When L10 CuNi is calculated with CHGNet 0.3.0 (machine-learned potential) (remark: without LO-TO splitting), the highest-frequency Γ mode without LO–TO splitting is 217 cm^-1.

We ran DFT (PBE) on the strontium zirconium lead oxide Sr2ZrPbO6 [Pmm2] and found that its electron band mass is 0.29 m0.

We ran DFT (PBEsol) on the gallium scandium indium oxide Ga2ScInO6 [R3] and found that its atomic volume is 10.9 Å^3/atom.

We ran r²SCAN+D3(BJ) on AlB3N4 [C2/m] and found that its ΔEf is -1.06 eV per atom.

When the tantalum niobium carbide TaNbC2 [P-6] (at 4 GPa) is calculated with DFT (PBE), the relative volume variation is -1.552 %.

We ran PET-MAD-S 1.6 (machine-learned potential) on MgO [Fm-3m] (+1.5% uniaxial strain along [111]) and found that its strain energy per atom is 2.372 meV per atom and its uniaxial normal stress (compression negative) is 5.385 GPa.

As measured, Mo (Im-3m) has a volume of 15.59 Å³/atom (diffraction). When Mo [Fm-3m] is calculated with DFT (PBE), the atomic volume is 16.0 Å^3/atom.

When the titanium molybdenum nitride TiMoN2 [P-6m2] is calculated with WC, the elastic stiffness coefficient c13 is 144.2 GPa, the elastic stiffness coefficient c33 is 570.3 GPa, the elastic stiffness coefficient c44 is 86.17 GPa and the polycrystalline Poisson's ratio ν (Hill average) is 0.391.

When MnLiOS [P3m1] is calculated with DFT (r2SCAN) (remark: doubtful: the result may owe much to the strain of another method's geometry), the total magnetic moment per atom is 0.85 μB per atom.

We ran DFT (PBE) on PbSiGe2 [P-4m2] (remark: doubtful) and found that its electronic DOS in a window of about ±0.2 eV centered on the Fermi energy is 0.101 states/eV per atom.

We ran r²SCAN+D3(BJ) on chalcopyrite CuGaSe2 [I-42d] (+3% biaxial strain in the (001) plane) and found that its strain energy per atom is 9.774 meV per atom and its average in-plane normal stress (+ tensile, − compressive) is 2.361 GPa.

We ran hybrid DFT (HSE06) on a free-standing 2D crystal of TiSeTe (remark: doubtful) and found that its CBM depth below vacuum is 4.87 eV.